Calculated properties

LiNb2O4 in Pmma was studied in r²SCAN, where its current spin polarization P (majority minus minority) equals 0.0 %, its smallest unscreened plasma frequency for any polarisation direction equals 0.05 eV, its largest principal value of the plasma frequency tensor equals 2.41 eV, its ρ0λ equals 40.5 10⁻¹⁶ Ω m², its ρ × λ (best axis) equals 24.9 10⁻¹⁶ Ω m² and its root mean square Fermi velocity equals 2.70 10⁵ m/s.
Within HSE, CsHfOF3 in Pmmm is found to have a calculated minimum direct band gap of 6.08 eV.
Within r²SCAN, ruarsite (RuAsS) is found to have a mean atomic volume of 16.2 Å^3/atom.
Within r²SCAN, SrZrN2 in P63/mmc is found to have an electronic part of the relative permittivity (εel) of 8.72.
Within time-dependent r2SCAN, NbRu3C in Pm-3m is found to have a TDDFT principal electron energy-loss peak position of 26.2 eV.
BaGaSbO in Pmn21 was studied in r2SCAN, averaged at 300 K, where its direction-averaged hole mass equals 0.28 mₑ.
CaMgN2H2 in P3m1 was studied in r²SCAN, where its electronic part of the relative permittivity (εel) equals 4.07, its frequency of the softest optical mode at the Brillouin-zone center equals 113 cm⁻¹, its ω_max(Γ) with LO–TO splitting equals 3424 cm⁻¹ and its mean polar phonon frequency equals 247 cm⁻¹.
Within r2SCAN+rVV10, Rb2SeI2Br4 in I4/m is found to have a mean atomic volume of 34.9 Å^3/atom.
Within r²SCAN, Heusler HoPd2In (remark: 4f moments left out) is found to have a magnetic moment per atom of 0.00 Bohr magnetons per atom.
Within r2SCAN+rVV10, Sc2(CN2)3 in C2/m is found to have a calculated bandgap of 3.07 eV.
ScNi2Si2 in I4/mmm was studied in r²SCAN, where its ρ equals 5.29 g/cm3, its signed distance to the hull of all other phases (positive above) equals -47 meV per atom, its atomisation energy per atom equals 5.34 eV atom⁻¹ and its DOS at the Fermi level equals 0.68 per eV per atom.
Within HSE, LiYCl4 in I41/a is found to have a calculated minimum direct band gap of 5.99 eV.
Within r²SCAN, CaZrO3 in R3c is found to have a magnetic moment per atom of 0.00 Bohr magnetons per atom.
YBr4O(ClO2) in P-1 was studied in HSE, where its calculated bandgap equals 2.90 eV.
KLi2As in Pmmn was studied in HSE, where its calculated minimum direct band gap equals 1.38 eV.
Within r2SCAN+rVV10, averaged at 300 K, ZrTe2Br2 in C2/m is found to have a direction-averaged hole mass of 0.92 mₑ.
Within r2SCAN+rVV10, Hf4CNCl4 in P2/m is found to have a hyperbolic bandwidth of 1.11 eV, a metric chroma (C*) of 12, a CIE L* of 73, a color coordinate a* of 5, a CIE 1976 colour parameter b* of 11 and a minimum plasma frequency over polarization directions of 0.46 eV.
NaBaCoH6 in P63mc was studied in r²SCAN, where its magnetic moment per atom equals 0.00 Bohr magnetons per atom.
MoPoTe2 in Pmm2 was studied in r2SCAN+rVV10, where its largest principal value of the plasma frequency tensor equals 5.74 eV and its average in-plane plasma frequency equals 5.24 eV.
Li2Lu4YCu3 in P4/mmm was studied in r²SCAN, where its ρ equals 7.81 g/cm3, its signed distance to the hull of all other phases (positive above) equals 77 meV per atom, its atomisation energy per atom equals 3.72 eV atom⁻¹ and its DOS at the Fermi level equals 0.59 per eV per atom.
Measurements on LaPd2Al3 (P6/mmm) find a band gap of 0 eV (a metal, no gap). Within r2SCAN+rVV10, LaPd2Al3 in P6/mmm is found to have a calculated bandgap of 0.00 eV.
Within r2SCAN, averaged at 300 K, Li2Tl2SiS4 in C222 is found to have a direction-averaged hole mass of 1.62 mₑ.
Within r²SCAN, Be4AlC3 in R-3m is found to have a calculated bandgap of 0.00 eV.
Within r²SCAN, Ta2VC2 in R-3m is found to have a mean atomic volume of 11.9 Å^3/atom.